DFT results

- Ag2 Co1 La6 Ni1 (R-3): r²SCAN product of resistivity and electron mean free path along the least favourable axis 27.8 ×10⁻¹⁶ Ω m²
- Lu1 S3 Y1 (Cmcm): r2SCAN shifted to the HSE06 gap a-axis refractive index at 589 nm 2.80, n_b(589 nm) 2.71, refractive index n in the crystallographic c direction at λ = 589 nm 2.68
- Ag1 F4 Y1 (Cmmm): r²SCAN CBM effective mass 0.62 mₑ
- ordered Cs0.5Rb0.5InBr4 (I-4): HSE06 calculated direct gap E_g^dir 4.11 eV, calculated band gap in the presence of spin-orbit coupling 4.02 eV
- ordered LiMg0.5Hg2Cd0.5 (R-3m): r²SCAN Hg 5d contribution to N(E_F) in states per eV per Hg atom 0.008, Cd 4d contribution to N(E_F) in states per eV per Cd atom 0.004
- S1 Se2 Tl4 (Cmcm): r2SCAN+rVV10 per-atom electron population of the occupied Tl(6s) states 1.7, occupied Tl 6s band center relative to the Fermi level -5.35 eV, per-atom electron population of the occupied Tl(6p) states 1.1, per-atom electron population of the occupied Se(4p) states 4.5, occupied Se 4p band center relative to the Fermi level -2.55 eV, per-atom electron population of the occupied S(3p) states 4.5
- Co1 O6 Pb2 Te1 (R-3): r2SCAN+U CBM effective mass 0.64 mₑ
- Cr2 Zr1 (Cmcm): r²SCAN total magnetic moment per atom 0.05 μB per atom
- Ca1 Ir4 Si2 (P4_2/mnm): r²SCAN DOS at E_F with SOC 0.56 per eV per atom, atomization energy per atom with SOC 5.98 eV per atom
- B2 Fe4 Zr1 (P4_2/mnm): r²SCAN minimum Fe–B interatomic distance 2.14 angstrom, minimum Zr–B interatomic distance 2.63 angstrom
- Pd1 Se1 Te2 (P-1): r2SCAN+rVV10 per-atom electron population of the occupied Pd(4d) states 9.2, occupied Pd 4d band center relative to the Fermi level -3.68 eV, per-atom electron population of the occupied Te(5s) states 1.9, occupied Te 5s band center relative to the Fermi level -11.46 eV, per-atom electron population of the occupied Te(5p) states 4.0, occupied Te 5p band center relative to the Fermi level -3.23 eV
- Ba1 O6 Pu1 Ti2 (Pmmm): r2SCAN+U total magnetic moment per atom 0.60 μB per atom
- SrAgTe2 (I4/mmm): r2SCAN+rVV10 CIELAB lightness L* 51, redness (a*) 5, CIELAB b* (+ yellow, − blue) -15, CIE 1976 a,b chroma 16
- C8H22MnSi2 (P-1): r2SCAN+rVV10 V/N 8.7 A^3/atom
- Ag2 Ba1 Y1 (P4/mmm): r²SCAN formation energy from the elements -0.24 eV per atom
- Ir4 Sc5 Sn1 (P4/mmm): r²SCAN per-atom electron population of the occupied Sn(5p) states 3.0, occupied Sn 5p band center relative to the Fermi level -3.10 eV
- SrCu5In2 (Immm): r²SCAN electronic DOS at the Fermi energy 0.34 per eV per atom
- LaNi3 (R-3m): r²SCAN minimum Ni–Ni interatomic distance 2.45 angstrom, minimum La–Ni interatomic distance 2.89 angstrom
- Cr1 La1 Mg2 N4 (Pmn2_1): r2SCAN shifted to the HSE06 gap long-wavelength index of refraction 2.54, electronic contribution to the dielectric constant 6.46, refractive index n (λ = 589 nm) 3.10, double refraction at long wavelengths 0.201, Δn at 589 nm 0.788, E_onset (direct absorption, α = 1/μm) 1.92 eV
- Al3 Au4 Ca2 (Cmce): r²SCAN shear modulus G 27.9 GPa, Young's modulus 75.9 GPa, Poisson's ratio 0.36, D_calc 8.98 g/cm^3, B 89.1 GPa, A_U 1.3
- O6 Sb1 Sn1 V1 (P-31c): r2SCAN+U total magnetic moment per atom 0.00 μB per atom
- ordered K0.5Na0.5PbCl3 (R3): r2SCAN+rVV10 per-atom electron population of the occupied K(3p) states 6.0, centre of gravity of the occupied K 3p states with respect to the top of the valence band -12.02 eV, per-atom electron population of the occupied Pb(6s) states 2.0, centre of gravity of the occupied Pb 6s states with respect to the top of the valence band -6.18 eV, per-atom electron population of the occupied Pb(6p) states 1.2, per-atom electron population of the occupied Cl(3p) states 5.6
- Pu1 Sn4 Te5 (I4/mmm): r2SCAN+rVV10 total magnetic moment per atom 0.58 μB per atom
- Ba1 P2 Rh1 Ru1 (I-4m2): r²SCAN formation energy from the elements -1.13 eV per atom
- Ba1 Pt1 Sn1 (C2/m): r²SCAN Ba 5d contribution to N(E_F) in states per eV per Ba atom 0.38, Pt 5d contribution to N(E_F) in states per eV per Pt atom 0.26, Sn 5s contribution to N(E_F) in states per eV per Sn atom 0.051, Sn 5p contribution to N(E_F) in states per eV per Sn atom 0.45
- C7H2F5NO (P2_1/c): r2SCAN+rVV10 ΔE_hull 276 meV/atom, cohesive energy of the solid 5.18 eV per atom, D_calc 2.00 g/cm^3
- C26H46O4 (P-1): r2SCAN+rVV10 elastic tensor component C45 -2.5 GPa, elastic tensor component C46 -0.5 GPa, elastic tensor component C56 -0.6 GPa
- Pd2RuF8 (C2/m): r²SCAN ΔE_hull 42 meV/atom, cohesive energy of the solid 3.60 eV per atom, D_calc 5.33 g/cm^3
- Ga1 K3 Sb4 Sr3 (P6_3mc): r2SCAN+rVV10 mean Bader effective charge Q_B of K 0.72 e, mean Bader effective charge Q_B of Sr 1.40 e, mean Bader effective charge Q_B of Ga 0.23 e, mean Bader effective charge Q_B of Sb -1.65 e
- MnCo3 (Fm-3m): r²SCAN J_s 2.30 T, spin polarization at the Fermi level -55 %; vs observed: Co0.75Mn0.25 (alloy, Fm-3m): saturation moment per atom = 0.5 μB (magnetisation)
- Au2 Mg1 Zn2 (I4/mmm): r²SCAN DOS at E_F with SOC 0.29 per eV per atom
- Al1 Cl4 Fr1 (Pnma): r2SCAN+rVV10 V_zz at the Fr nucleus -8.87 ×10²¹ V/m², francium electric field gradient (EFG) asymmetry parameter 0.17, V_zz at the Al nucleus -0.36 ×10²¹ V/m², aluminum electric field gradient (EFG) asymmetry parameter 0.46, modulus of the aluminum nuclear quadrupole coupling e²Qq/h 1.28 MHz, highest Al NQR frequency 0.370 MHz